Computed values

With GGA-PBEsol, we obtain for silver iron disulfide (I-4) a computed band gap of 0.00 eV. In the lab, AgFeS2 (I-42d) shows a band gap of 0.88 eV (nanostructure, optical measurements on nanowire ensembles). With GGA-PBEsol, we obtain for NbNi (Cmcm) a density of 8.999 g/cm³, a mean distance to the nearest neighbour of 2.560 Å, a lattice constant a of 2.727 Å, a lattice constant b of 9.954 Å, a lattice constant c of 4.122 Å and a mean distance from the Ni site to its 11 nearest neighbours of 2.624 Å. Calculations on Cs$_2$AlGaF$_8$ (I4/mmm) with optB88-vdW yield a hole mass (harmonic mean over directions) of 2.443 m_e. Calculations on Ir$_2$PbGe (P-6m2) with HISS yield a highest zone-centre vibration of the computed cell of 219.4 cm⁻¹ and an energy of mixing from IrPb and IrGe in the P63/mmc structure of 71.87 meV/atom. Calculations on rock-salt magnesium selenide (Fm-3m) (-1.5% uniaxial strain along [111]) with PBEsol+D3 yield an energy relative to the unstrained cell of 1.651 meV/atom and a uniaxial stress, positive in tension of -1.686 GPa. Calculations on Te2As2S (R-3m) with rVV10 yield a formation energy of -0.08 eV/atom. Calculations on Sc2AlHg (Fm-3m) with MS2 yield a volume of 20.5 Å³/atom. Calculations on ZnSn$_4$SeTe$_4$ (I4mm) with r²SCAN yield a density of states within about 0.2 eV of the Fermi level of 0.079 states/eV per atom. With PET-OMat-S (machine-learned potential), we obtain for K$_3$In$_2$Br$_5$ (I4/mmm) (+2.25% shear strain between [110] and [001]) (remark: without LO-TO splitting) a highest zone-center phonon of 127 cm-1. With HSE12s+SOC, we obtain for MgCaPt$_2$Al$_2$ (P-3m1) a computed band gap of 0.00 eV. With DD-RSH-CAM, we obtain for chalcopyrite CuBS$_2$ a computed smallest direct gap of 3.050 eV. As measured, it has an optical gap of 3.61 eV (at an unstated temperature, by diffuse reflectance, on a powder). With revPBE0, we obtain for Ag$_2$Ga$_2$S$_3$Te (C2) a lowest optical phonon at the zone centre (negative if imaginary) of 34.84 cm⁻¹. Calculations on In$_7$Sn$_3$ (C2/m) with LDA (VWN) yield a density of states within about 0.2 eV of the Fermi level of 0.485 states/eV per atom. Calculations on SiGeS$_2$Se$_2$ (Imma) with SevenNet-l3i5+D3(BJ) (machine-learned potential) (remark: doubtful: it relaxed to a cell whose proportions differ from the given one's by over 8%) yield a shear modulus (Hill average) of 7.38 GPa, a Young's modulus (Hill average) of 19.26 GPa, a highest zone-centre vibration of the computed cell of 509.9 cm⁻¹, an energy of mixing from SiSSe and GeSSe in the Cmmm structure of 2.541 meV/atom and a Poisson's ratio (Hill average) of 0.305. With PET-OMat-S (machine-learned potential), we obtain for Al$_8$PAs$_6$Sb (R3m) a lowest optical phonon at the zone centre (negative if imaginary) of 34.02 cm⁻¹, a mean lattice thermal conductivity at 300 K of 27.32 W/(m K), a lattice thermal conductivity across the c axis at 300 K of 33.33 W/(m K), a lattice thermal conductivity along the c axis at 300 K of 15.30 W/(m K) and a mean lattice thermal conductivity at 300 K with a single isotope of each element of 27.43 W/(m K). Calculations on TaZn$_3$ (P4/mmm) with r2SCAN+SOC (remark: doubtful) yield a mean Fermi velocity of 6.469 10⁵ m/s.